* tantala (space group Pmmn), N-for-O substitution (site 3 of 3), 5% N: GGA-PBEsol (remark: doubtful) total magnetization of the cell 1.001 μB, largest atomic spin magnetic moment 0.456 μB
* W3MoO12 (space group P4): GGA-PBE (remark: doubtful: it includes the strain energy of another functional's geometry) ΔE_f -2.13 eV/atom
* gallium(III) phosphide (space group C2/m), neutral native P interstitial, under -1% of biaxial strain in the (11-20) plane, 36-atom cell: HSE (remark: doubtful) total magnetization of the cell 0.500 μB, largest atomic spin magnetic moment 0.064 μB
* ordered Sc₀.₅In₀.₅N (space group R-3m): DFT-LDA electron effective mass m* 0.66 m0
* CdHgSSe (space group R3m), (11-20)-oriented surface, 4.2 Å film: HSEsol ionization potential (IP) 6.13 eV
* Ti₃Nb₂N₅ (titanium niobium nitride) (space group Immm), (001)-oriented surface, 15.2 Å film: PET-OMat-S (machine-learned potential) specific surface energy 2.16 J m⁻²
* Mg-Al compound MgAl (space group P2/m), Li-for-Mg substitution (13-fold site), 16.7% Li: GGA-PBEsol D(E) averaged from about 0.4 eV below to about 0.4 eV above E_F 0.403 states/eV per atom
* ScIn₃O₆ (scandium indium oxide) (space group R3): GGA-PBE bulk elastic modulus 156 GPa
* AlBN₂ (space group Cm), neutral B antisite on the Al site (4-fold site), 32-atom cell, from the pure elements: PET-OMat-S (machine-learned potential) ΔE_f 1.26 eV
* Ge₃C₂S₂ (space group P3), neutral S vacancy (3-fold site), 28-atom cell: GGA-PBEsol (remark: doubtful: the cells may differ in a second way, such as a distortion that only some of them made, so their differences needn't come from the stated change) D(E) averaged from about 0.4 eV below to about 0.4 eV above E_F 0.195 states/eV per atom
* TiMoN₂ (titanium molybdenum nitride) (space group P-3m1): GGA-PBE (remark: doubtful: it includes the strain energy of another functional's geometry) ΔE_f -1.03 eV/atom
* HfTiCO (space group R3m), neutral Hf vacancy, 28-atom cell, from the pure elements: GGA-PBE (remark: doubtful: it includes the strain energy of another functional's geometry) ΔE_f 2.59 eV
* Sc₃YAl₂N₆ (scandium yttrium aluminum nitride) (space group C2): PET-OMat-S+D3(BJ) (machine-learned potential) arithmetic mean of the Voigt and Reuss shear moduli 117.2 GPa, E_Hill 286.6 GPa, highest zone-center phonon frequency of the computed cell 674.7 cm^-1, mixing energy relative to ScYN₂ and ScAlN₂ in the C2 structure 69.12 meV/atom
* 3R-tungsten disulphide (space group R3m), 2D sheet, 1 layer: DFT-LDA ionization potential (IP) 5.94 eV [experiment: WS2 (R3m): ionisation energy 5.74 eV (film, 1 layer)]
* hafnium disulphide, neutral S vacancy in a sheet, 36-atom cell, Hf-rich: PET-OMat-S (machine-learned potential) ΔE_f -0.14 eV
* SrN2 (space group I4/mmm), (110) surface, 13.6 Å film: GGA-PBEsol vacuum work function 1.67 eV